r2SCAN0 run on monoclinic Cs24Pr7WO24 in Cm, No. 8 finished: cell volume per atom = 28.0 Å³ per atom
r²SCAN run on hexagonal Pt2Si2Sb in P63/mmc, No. 194 finished: cell volume per atom = 18.0 Å³ per atom
r²SCAN run on orthorhombic Mg2Pd4CdTl in Pbam, No. 55 finished: cell volume per atom = 16.9 Å³ per atom
r²SCAN run on cubic Zr12Zn12P in F-43m, No. 216, nonmagnetic calculation finished: cell volume per atom = 18.1 Å³ per atom
r²SCAN run on triclinic Sc17IrMo3O36 in P1, No. 1 finished: cell volume per atom = 11.3 Å³ per atom
r2SCANh run on cubic Ga26AlN27 in Fm-3m, No. 225 finished: cell volume per atom = 9.2 Å³ per atom
r²SCAN run on MAX-phase V2GaN finished: cell volume per atom = 11.7 Å³ per atom
r²SCAN run on hexagonal V2IrC in P63/mmc, No. 194 finished: cell volume per atom = 11.4 Å³ per atom
r2SCAN+U+rVV10 run on rhombohedral MgCrTi(PO4)3 in R3c, No. 161 finished: cell volume per atom = 11.8 Å³ per atom
r2SCANh run on monoclinic FeAsSe in P21/c, No. 14 finished: cell volume per atom = 15.5 Å³ per atom
r2SCANh run on Ag8Al7WO16 in P-3m1 finished: cell volume per atom = 11.3 Å³ per atom
r2SCAN+rVV10 run on cubic ammonium hexachloroplatinate in Fm-3m, No. 225 finished: cell volume per atom = 13.5 Å³ per atom
r2SCAN+U run on Li3Cr2VO6 in C2/m finished: cell volume per atom = 8.8 Å³ per atom
r²SCAN run on LiPb3 in I4/mmm finished: cell volume per atom = 27.9 Å³ per atom
r²SCAN run on orthorhombic BaAg2Te2 in Pnma, No. 62 finished: cell volume per atom = 30.4 Å³ per atom
r²SCAN run on triclinic AgTiF6 in P-1, No. 2 finished: cell volume per atom = 13.8 Å³ per atom [experiment: volume = 14.10 Å³/atom (diffraction)]